We ran DFT (r2SCAN) on titanium phosphide (TiP) (P6_3/mmc, no. 194) and found that its V/N is 16 Å3/atom. When LiCuSn intermetallic (F-43m, no. 216) (wavelength: 633, thickness: 10) is calculated with PBEsol, from the optical spectrum, the Drude plasma frequency is 7.63 eV. When cadmium indium iodide (CdIn2I4) (P2_1, no. 4) is calculated with r2SCAN+rVV10, the E_form is -0.6 eV atom⁻¹. We ran DFT (PBEsol) on LiNiZn (Imm2) and found that its E_form is -0.1 eV atom⁻¹. We ran r2SCAN+rVV10 on KIF6 (R-3) and found that its V/N is 15 Å3/atom. When cubic ZrOS is calculated with DD-r2SCANH with spin-orbit coupling, the computed energy gap is 3.7 eV. When Sb2O2ICl (P-1) is calculated with an independent-particle absorption spectrum (r2SCAN, shifted to HSE06's gap), the E(α = 1 μm⁻¹) is 2.96 eV, the high-frequency dielectric constant ε∞ in the independent-particle approximation is 4.50, the Abbe coefficient is 10.9, the spread in the absorption edge across light polarizations is 0.80 eV, the optical birefringence at 350 nm is 0.669 and the n at 350 nm is 2.51. We ran DFT (r2SCAN) on Lu2Pd2Pb (P4/mbm) and found that its theoretical density is 12.02 g/cm^3, its decomposition energy ΔEd (compound minus competing phases) is -39 meV/atom, its cohesive energy (E_coh) is 4.80 eV atom⁻¹ and its DOS at the Fermi level is 0.52 per eV per atom. We ran r2SCAN+U on lithium bismuth cobalt oxide (Li2BiCo3O8) (R-3m, no. 166) and found that its V/N is 10 Å3/atom. We ran DFT (r2SCAN) on sodium iridium mercury hydride (NaIrHgH6) (F-43m, no. 216) and found that its total magnetic moment per atom is 0.0 μB per atom. We ran DFT (PBE) on LiMgPd intermetallic (Pnma, no. 62) and found that its computed energy gap is 0.0 eV. We ran r2SCAN+rVV10 on Ca(ClO2)2 (C2/m, no. 12) (remark: without LO-TO splitting) and found that its highest phonon wavenumber at q = 0 (without LO–TO splitting) is 826 cm-1. As measured, SnS (Pnma) has a formation enthalpy of -100 kJ/mol (298 K). When tin sulfide (SnS) (Cmc2_1, no. 36) is calculated with r2SCAN+rVV10, the E_form is -0.4 eV atom⁻¹. When CaZnB2 (R3m) is calculated with PBEsol, harmonic, the PBEsol frequency of the lowest zone-center optical mode (imaginary given as negative) is 135 cm-1, the GGA-PBEsol frequency of the top Gamma-point phonon excluding the LO shift is 562 cm-1, the lowest cell-doubling zone-boundary phonon frequency from PBEsol (imaginary frequencies given as negative) is 71 cm-1, the PBEsol minimum phonon frequency ω_min (negative if imaginary, otherwise set to 0) is 0 cm-1, the upper edge of the PBEsol phonon spectrum is 743 cm-1 and the average phonon frequency (PBEsol) is 342 cm-1. In experiments on CoTiO3 (R-3), the ordered moment is 3.08 μB (ilmenite, for Co, 1.5 K, neutron powder diffraction). When CoTiO3 (R-3) is calculated with r2SCAN+U, the largest local moment is 2.59 Bohr magnetons, the volume magnetization μ0M is 0.00 T and the energy of the lowest non-ferromagnetic order relative to the ferromagnetic state is -3 meV per magnetic atom. When titanium indium aluminum nitride (Ti4InAlN2) (P-3m1, no. 164) is calculated with DFT (r2SCAN), the Fermi velocity (RMS average) is 3.57 10⁵ m/s. When barium aluminum nitride (Ba3Al2N4) (Pnna, no. 52) is calculated with r2SCAN, of the electrons alone, at long wavelengths, the optical refractive index is 2.441 and the optical anisotropy Δn is 0.059. We ran r2SCAN, from the optical spectrum on Chevrel phase CdMo6Se8 and found that its Drude plasma frequency is 1.32 eV. When Ru2NbAl (Fm-3m) is calculated with DFT (r2SCAN), the maximum phonon frequency ω_max at the Gamma point (no NAC) is 307 cm-1, the lowest optical phonon frequency is 205 cm-1 and the rms vibrational wavenumber is 222 cm-1. In experiments on V2O5 (Pmmn), the optical gap is 2.31 eV (powder, diffuse reflectance). When vanadium oxide (V2O5) (P4/n, no. 85) is calculated with r2SCAN+U+rVV10, the computed energy gap is 1.8 eV. When thorium iron silicide (ThFe2Si2) (I4/mmm, no. 139) is calculated with DFT (r2SCAN), the E_form is -0.5 eV atom⁻¹. When LuNiGa4 intermetallic (Cmcm, no. 63) is calculated with DFT (PBEsol), the computed energy gap is 0.0 eV. Experiment gives BeSe (F-43m) a density of 4.315 g/cm³ (sphalerite) and a cohesive energy of 725 kJ/mol (heats of formation). When B3 BeSe is calculated with DFT (r2SCAN), the theoretical density is 4.25 g/cm^3, the decomposition energy ΔEd (compound minus competing phases) is -939 meV/atom and the cohesive energy (E_coh) is 4.10 eV atom⁻¹. We ran scattering in proportion to the density of states in r2SCAN with spin-orbit coupling on mercury oxide (HgO) (F-43m, no. 216) (temperature: 300, doping: 20) and found that its n-type Seebeck coefficient S (n = 10²⁰ cm⁻³, T = 300 K, scattering rate ∝ DOS) is -252 μV/K and its S (p = 10²⁰ cm⁻³, T = 300 K, τ⁻¹ ∝ DOS) is 252 μV/K.